DFT results

Fe2NiAs2O8 [P21/c] | PBE+U | volume 12.7 Å³/atom
YSc2N3 (yttrium scandium nitride) [No. 164] | PBE | volume 12.6 Å³/atom
B2 ZnSc [Pm-3m] | r²SCAN | volume 18.5 Å³/atom; vs measured: volume = 18.80 Å³/atom (diffraction)
Ta-Nb-Mo-Al compound TaNbMo2Al12 [No. 47], -2.4% uniaxial strain along [100] | PBEsol | volume 15.1 Å³/atom
Ti6AgAu [P4/mmm], P4/mmm order with 33% unlike pairs | r²SCAN | volume 16.8 Å³/atom
In3Al2NSb4 [No. 160] | PET-MAD-S 1.6 (machine-learned potential) | volume 28.7 Å³/atom
ilmenite-type LiTaO3 | LDA | volume 10.7 Å³/atom; vs measured: LiTaO3 (R3c): volume = 10.56 Å³/atom (diffraction)
B7N6Sb [No. 119] | PBEsol | volume 7.5 Å³/atom